Computed values

Crystal, Space group, experiment, Theory, Volume [Å³/atom]
Co2Y2SiC, Immm, -, r2SCAN meta-GGA, 16.5
PbCsPSe4, P21/m, -, r2SCAN+rVV10, 31.1
MnLaN3, P-1, -, r2SCAN meta-GGA, 13.6
CsInSiO4, Imm2, -, r2SCAN meta-GGA, 18.6
Ag5Ca2F12, P-1, -, r2SCAN meta-GGA, 14.2
IrCo, Pmmn, -, r2SCAN meta-GGA, 12.8
Sr6In5Ga, Cmmm, -, r2SCAN meta-GGA, 32.7
Pd3Cu3S8, R-3m, -, r2SCAN meta-GGA, 17.3
β-Cu2P2O7, -, volume = 10.91 Å³/atom (diffraction), r2SCAN+U, 11.0
AlFeMn2, Pmmm, -, r2SCAN meta-GGA, 13.3
BSCl, Pnma, -, r2SCAN+rVV10, 17.4
VTlAsO6, C2, -, r2SCAN meta-GGA, 11.3